DFT results

r²SCAN predicts that Al$_3$B$_3$N$_3$PSb$_2$ (P31m, trigonal) has a V/N of 13 Å3/atom.
PET-OMat-S (machine-learned potential) gives Hf3Ti2C2N3 (Imm2) a V/N of 11 Å3/atom.
GGA-PBEsol gives VH4O2I2 (C2/m) a V/N of 18 Å3/atom.
HSE gives KLiNb$_2$O$_6$ (R3, rhombohedral) (remark: doubtful) a V/N of 13 Å3/atom.
PET-OMat-S (machine-learned potential) gives CrB-type GeY a V/N of 23 Å3/atom.
Experimentally, CdTiO3 (R-3) has a volume of 11.85 Å³/atom (diffraction). GGA-PBEsol gives ilmenite CdTiO3 (R-3) a V/N of 12 Å3/atom.
r²SCAN gives Al$_2$As$_4$B$_4$PSb (Cm, monoclinic) a V/N of 17 Å3/atom.
r²SCAN gives CsHgNaTe$_2$ (I-4m2, tetragonal) a V/N of 37 Å3/atom.